TiTa3S8 in P-3m1 by r2SCAN, for the best-conducting or the mean polarisation -> energy of the lowest plasmon for the best-conducting or the mean polarisation 21.32 eV
CaPtBi in F-43m by DFT-r2SCAN -> plasma energy in r2SCAN 4.50 eV, resistivity at 300 K of a square wire 8 nm wide in r2SCAN 51.9 μΩ cm, phonon-limited resistivity at 77 K by Ziman's formula in r2SCAN 7.71 μΩ cm, rise of the phonon-limited resistivity with temperature at 300 K in r2SCAN 0.34 % per K, Drude lifetime of the electrons at 300 K in r2SCAN 6.9 fs, ratio of the highest to the lowest resistivity by direction in r2SCAN 1
Pt₂BaNaP₂ in P-6m2, no. 187 by DFT-PBEsol -> magnetic moment 0.0 μB/atom
LaRaLiCl₆ in P3, no. 143 by r2SCAN+rVV10 -> static dielectric constant 12
SnCdTl₂Te₄ in I-42m, no. 121, temperature: 300 by self-consistent phonons (a learned potential corrected by PBEsol, on DFT's structure as the potential relaxed it when warm) -> lowest static frequency in the superlattice at 300 K by SCPH in a potential corrected to PBEsol 17 cm⁻¹, static frequency of the softest mode that doubles the cell at 300 K by SCPH in a potential corrected to PBEsol 19 cm⁻¹, static frequency of the lowest optical mode at Γ at 300 K by SCPH in a potential corrected to PBEsol 26 cm⁻¹, static frequency of the lowest optical mode at Γ, if it's polar, at 300 K by SCPH in a potential corrected to PBEsol 26 cm⁻¹, anharmonicity σ at 300 K by SCPH as relaxed by a learned potential corrected to PBEsol 0.31, volume at 300 K by SCPH in a potential corrected to PBEsol 31.98 Å³ per atom [experiment: volume 32.02 Å³/atom (175 K, diffraction)]
LaN in R3m, no. 160 by an optimally tuned hybrid with spin-orbit coupling -> calculated band gap 1.3 eV
Sr₄H₄I₃Br in P4mm, no. 99 by r2SCAN+rVV10 -> formation energy -1.4 eV/atom
WBiYO₆ in C2, no. 5 by DFT-r2SCAN -> density 7.91 g/cm³, energy above competing phases 34 meV/atom, cohesive energy 6.04 eV/atom